First-principles data

La₂YLuO₆ [Pm], -2% uniaxial strain parallel to [001] by MACE-MPA-0+D3(BJ) (machine-learned potential) => mean atomic volume 14.7 Å^3/atom
WTaAl₁₀ [P312] by PET-OMat-S (machine-learned potential) => mean atomic volume 15.8 Å^3/atom
face-centered cubic Co by r2SCAN meta-GGA => mean atomic volume 10.8 Å^3/atom; vs measured: volume 11.13 Å³/atom (291 K, diffraction)
FePtNi6 [Pmm2] by DFT (PBEsol) => mean atomic volume 11.2 Å^3/atom
CsPbBrCl₂ [P4/mmm] by DFT-LDA => mean atomic volume 35.4 Å^3/atom
Ni₃B [Pnma], -2.4% uniaxial strain parallel to [010] by PET-OMat-S (machine-learned potential) => mean atomic volume 9.3 Å^3/atom; vs measured: unstrained Ni3B (Pnma): volume 9.48 Å³/atom (293 K, diffraction)
PtPdSi₂ [Pmn2₁], -1.6% biaxial strain parallel to (001) by DFT-LDA => mean atomic volume 14.3 Å^3/atom
GeOS [P4/nmm] by r2SCAN+rVV10 => mean atomic volume 13.8 Å^3/atom